As measured, PbGeO3 (phase not stated) has an optical gap of 3.94 eV (powder, nanostructure, flower-like microstructures of nanorods 100-300 nm wide, optical absorption edge). PBEsol+D3(BJ) predicts that PbGeO3 (Cm) (remark: doubtful: the gap is so narrow that the bands may be crossed or inverted) has a calculated band gap of 0.06 eV.
HSEsol gives HfZrSn2O8 (Pmmm) a calculated band gap of 3.27 eV.
In the lab, SbNbO4 (Pna21) shows a band gap of 3.1 eV (powder, diffuse reflectance). HSE06@PBE predicts that SbNbO4 (Pnna) has a calculated band gap of 3.93 eV.
LDA gives half-Heusler HfNiSi (biaxially strained by +3% in the (001) plane, cell otherwise fixed) a calculated band gap of 0.53 eV.